Computed values

We ran r²SCAN+D4 on MoLi<sub>3</sub>Br<sub>6</sub> (space group P31m, trigonal) and found that its ΔH<sub>f</sub> is -1.30 eV atom⁻¹.
We ran r²SCAN+D4 on H<sub>2</sub>O<sub>2</sub>Cl<sub>4</sub> (space group C2, monoclinic) and found that its ΔH<sub>f</sub> is -0.33 eV atom⁻¹.
When SrO (space group Imm2) is calculated with DFT-r2SCAN, the ΔH<sub>f</sub> is -2.77 eV atom⁻¹. As measured, SrO (NaCl type, Fm-3m) has a formation enthalpy of -141.1 kcal/mol.
When tetragonal IrV is calculated with DFT-PBE, the ΔH<sub>f</sub> is -0.50 eV atom⁻¹.
When Ca2AuH3 (space group P-3m1) is calculated with DFT-r2SCAN, the ΔH<sub>f</sub> is -0.56 eV atom⁻¹.
When GaMg<sub>2</sub>B<sub>2</sub> (space group R-3m, rhombohedral) is calculated with DFT-r2SCAN, the ΔH<sub>f</sub> is -0.14 eV atom⁻¹.
We ran DFT-r2SCAN on Ir<sub>3</sub>LaGe<sub>2</sub> (space group P6/mmm, hexagonal) and found that its ΔH<sub>f</sub> is -0.72 eV atom⁻¹.
When CuTiSiH (space group P4/nmm, tetragonal) is calculated with DFT-r2SCAN, the ΔH<sub>f</sub> is -0.42 eV atom⁻¹.
We ran DFT-r2SCAN on CuLaBaTlO<sub>5</sub> (space group P2<sub>1</sub>, monoclinic) and found that its ΔH<sub>f</sub> is -2.09 eV atom⁻¹.
We ran r²SCAN+rVV10 on NaCaAs (space group Pnma) and found that its ΔH<sub>f</sub> is -1.01 eV atom⁻¹.
When Cs<sub>5</sub>N<sub>3</sub>Se<sub>2</sub> (space group C2/c, monoclinic) is calculated with DFT-r2SCAN, the ΔH<sub>f</sub> is -0.82 eV atom⁻¹.
We ran r²SCAN+rVV10 on CoNaSeCl (space group P4/nmm, tetragonal) and found that its ΔH<sub>f</sub> is -1.11 eV atom⁻¹.
When Ta<sub>4</sub>ScC<sub>3</sub>F (space group P-3m1, trigonal) is calculated with DFT-r2SCAN, the ΔH<sub>f</sub> is -1.29 eV atom⁻¹.
We ran DFT-PBE on HfSiO4 (space group P6422) and found that its ΔH<sub>f</sub> is -2.91 eV atom⁻¹. Experimentally, HfSiO4 (hafnon (zircon structure), I41/amd) has a formation enthalpy of -2050.6 kJ/mol (298 K, drop solution calorimetry).
When Cr<sub>3</sub>Cs<sub>2</sub>S<sub>4</sub> (space group Cm, monoclinic) is calculated with DFT-r2SCAN, the ΔH<sub>f</sub> is -1.11 eV atom⁻¹.
When Fe<sub>3</sub>O<sub>4</sub> (space group C2/m, monoclinic) is calculated with r²SCAN+U, the ΔH<sub>f</sub> is -1.58 eV atom⁻¹. Measurements on Fe3O4 (magnetite, Fd-3m) find a formation enthalpy of -1120.9 kJ/mol (298 K).
We ran DFT-r2SCAN on Li<sub>2</sub>SiF<sub>6</sub> (space group P312, trigonal) and found that its ΔH<sub>f</sub> is -3.36 eV atom⁻¹. As measured, Li2SiF6 (P321) has a formation enthalpy of -688.1 kcal/mol (298 K).
We ran r²SCAN+rVV10 on AgSbI4 (space group P2/m) and found that its ΔH<sub>f</sub> is -0.30 eV atom⁻¹.
When SiP2 (space group C2) is calculated with r²SCAN+rVV10, the ΔH<sub>f</sub> is -0.02 eV atom⁻¹.
We ran DFT-r2SCAN on YF<sub>3</sub> (space group P6<sub>3</sub>/mmc, hexagonal) and found that its ΔH<sub>f</sub> is -4.42 eV atom⁻¹. Experiment gives YF3 (Pnma) a formation enthalpy of -1720 kJ/mol (298 K, thermochemical tables).
When K<sub>3</sub>SbS<sub>2</sub>F<sub>4</sub> (space group P1, triclinic) is calculated with DFT-r2SCAN, the ΔH<sub>f</sub> is -2.13 eV atom⁻¹.
When Fe<sub>3</sub>GeAs<sub>2</sub> (space group P-62m, hexagonal) is calculated with DFT-r2SCAN, the ΔH<sub>f</sub> is -0.02 eV atom⁻¹.
When Ta<sub>3</sub>Ca<sub>2</sub>NaO<sub>10</sub> (space group I-4m2, tetragonal) is calculated with r²SCAN+rVV10, the ΔH<sub>f</sub> is -3.16 eV atom⁻¹.
When rhombohedral Al<sub>4</sub>C<sub>3</sub> is calculated with DFT-HSE06, the ΔH<sub>f</sub> is -0.18 eV atom⁻¹. As measured, it has a formation enthalpy of -49.5 kcal/mol (rhombohedral).
When ZrNaRbF<sub>6</sub> (space group F-43m, cubic) is calculated with r²SCAN0, the ΔH<sub>f</sub> is -3.73 eV atom⁻¹.
When La2CdSe4 (space group I-42d) is calculated with DFT-r2SCAN, the ΔH<sub>f</sub> is -1.81 eV atom⁻¹.
We ran r²SCAN+U on CoGeO3 (space group Fdd2) and found that its ΔH<sub>f</sub> is -1.58 eV atom⁻¹.
When Mn4GeSb3 (space group P63/mmc) is calculated with DFT-r2SCAN, the ΔH<sub>f</sub> is -0.17 eV atom⁻¹.
When TlTe (space group I4/mcm, tetragonal) is calculated with DFT-PBE, the ΔH<sub>f</sub> is -0.19 eV atom⁻¹.
When FeTlF<sub>4</sub> (space group Ama2, orthorhombic) is calculated with DFT-PBE, the ΔH<sub>f</sub> is -2.07 eV atom⁻¹.
We ran DFT-PBE on In<sub>2</sub>HgS<sub>4</sub> thiospinel and found that its ΔH<sub>f</sub> is -0.47 eV atom⁻¹.
When scheelite-type Mo<sub>2</sub>BiNaO<sub>8</sub> (space group I-4, tetragonal) is calculated with r²SCAN+rVV10, the ΔH<sub>f</sub> is -2.08 eV atom⁻¹.